r2SCAN gives Ti<sub>5</sub>C<sub>2</sub>N<sub>3</sub> (space group C2/m) ((001) in-plane biaxial strain of +1%) a largest C–ligand distance in the first coordination shell of 2.157 Å and a strain perpendicular to the (001) plane of -0.472 %.
PET-OMat-S (machine-learned potential) gives MoW (space group Cmmm) ((001) in-plane biaxial strain of -1.5%) a lowest zone-center optical phonon frequency (negative if imaginary) of 138.5 cm^-1.
PBE predicts that Mg2Zn3O5 (space group R3m) (-1% uniaxial strain along [0001]) has an electron effective mass m* of 0.23 m_0.
PBE predicts that Au<sub>3</sub>CsSe<sub>2</sub> (space group P-3m1) ((10-10) in-plane biaxial strain of -2.25%) has a volume per atom of 33.9 Å³/atom. Experiment gives unstrained Au3CsSe2 (P-3m1) a volume of 29.64 Å³/atom (diffraction).
PBE predicts that ZnGeO<sub>3</sub> (space group Cm) has an average first-shell bond length around the Ge site of 1.911 Å.
PBEsol gives HfSiC<sub>2</sub> (space group P3m1) a density of 7.391 g/cm3, an average nearest-neighbor distance ⟨d<sub>NN</sub>⟩ of 1.972 Å, a unit cell dimension a of 3.305 Å and a ⟨d⟩ from the Hf site to its 4 NNs of 2.113 Å.
PBEsol predicts that Ta<sub>2</sub>YLaO<sub>8</sub> (space group P2) has a heat of formation of -3.34 eV/atom.
LDA predicts that GaInCu<sub>2</sub>O<sub>4</sub> (space group P-3m1) (uniaxial [0001] strain of +2%) has a calculated lowest direct bandgap of 0.904 eV.
LDA predicts that Hg<sub>2</sub>STe (space group P3m1) ((0001) in-plane biaxial strain of +1%) has a calculated energy band gap of 0.00 eV.
r2SCAN gives SrPbTi2O6 (space group Pmm2) (remark: doubtful) a harmonic average of the effective mass of holes over crystal directions of 1.432 m_0.
GFN1-xTB (tight binding) predicts that WNb<sub>3</sub>Se<sub>8</sub> (space group Imm2) (remark: doubtful: this method may have relaxed the cell to another structure than the given one) has a lowest zone-center optical phonon frequency (negative if imaginary) of -48.49 cm^-1.
MS2 gives a 2D sheet of Sc<sub>2</sub>SeTe<sub>2</sub> a heat of formation of -1.41 eV/atom.
PBEsol predicts that Pb2GaSbO6 (space group P4/mmm) (+2% biaxial strain in the (100) plane, other dimensions held) has an elastic strain energy of 11.04 meV/atom and an average in-plane stress (tensile positive) of 6.669 GPa.
PBE0@PBE gives AlIn<sub>2</sub>P<sub>2</sub>As (space group Imm2) (using the In<sub>2</sub>GaP<sub>2</sub>As cell parameters) a calculated energy band gap of 2.43 eV.
SevenNet-0 (machine-learned potential) gives InYN<sub>2</sub> (space group I4/mmm) an incompressibility of 151 GPa.
LDA predicts that Sn7Si (space group P-43m) has a volume per atom of 32.2 Å³/atom.
GW (G₀W₀@LDA) predicts that HfO<sub>2</sub> (space group P4<sub>2</sub>/nmc) has a calculated energy band gap of 6.45 eV. As measured, HfO2 (monoclinic, P21/c) has a band gap of 5.7 eV.
PBEsol predicts that BiLa<sub>2</sub>FeO<sub>6</sub> (space group R-3) (uniaxial [1-100] strain of +0.8%) (remark: doubtful: the gap is so narrow that the bands may be crossed or inverted) has a calculated energy band gap of 0.03 eV.
PBE predicts that Bi2AlFeO6 (space group R3, rhombohedral) (at the lattice parameters of Bi2RuFeO6) has a maximum spin magnetic moment on a single atom of 3.947 μB.
r2SCAN gives Cd2Ge2SSeTe2 (space group Pmm2) a volume per atom of 26.1 Å³/atom.
PBEsol gives Na<sub>6</sub>SbBi (space group P-6m2) (+2% strain along [0001], no Poisson relaxation) a lowest zone-center optical phonon frequency (negative if imaginary) of 39.73 cm^-1.
optB86b-vdW predicts that CrFeAlSb (space group P21) has a net magnetic moment μ of 0.98 μB per atom.
GW (G₀W₀@PBEsol) predicts that wurtzite MgTe (uniaxial [0001] strain of +2.4%) has a calculated lowest direct bandgap of 3.381 eV. In experiments on unstrained MgTe (β, wurtzite, P63mc), the band gap is 3.49 eV (direct).
SCAN gives WPbBa<sub>2</sub>O<sub>6</sub> (space group I4/m) a calculated lowest direct bandgap of 2.288 eV.